DFT results

monoclinic Ge2BiSc3Te8 (Pm) was studied in PET-OMAD-S (machine-learned potential), where its lowest optical phonon at the zone centre (negative if imaginary) equals 19.58 cm⁻¹.

Sn2ZrTiO6 (Pmm2) (+3% uniaxial strain along [001]) was studied in HSE03, where its theoretical smallest direct gap equals 2.687 eV.

Within rigid-ion Morse (force field), monoclinic GeSi2O6 (C2) (strained +3% in shear between [010] and [100]) (remark: without LO-TO splitting) is found to have a highest zone-center phonon frequency of 1049 cm⁻¹.

orthorhombic MgZn3S4 (Pmm2) (+3% equibiaxial strain in (001), other strain components zero) was studied in PBE, where its theoretical smallest direct gap equals 1.971 eV. In the lab, Zn0.75Mg0.25S (alloy, P63mc) shows a band gap of 3.95 eV (film, 300 K, optical transmission).